Formula  Symmetry  Case  Method  Atomic volume [Å³ per atom]  lab value
6H-SiC  P63mc  +3% uniaxial strain along [0001]  GFN1-xTB (tight binding)  11.5  unstrained SiC (6-layer polytype, P63mc): volume = 10.36 Å³/atom (diffraction)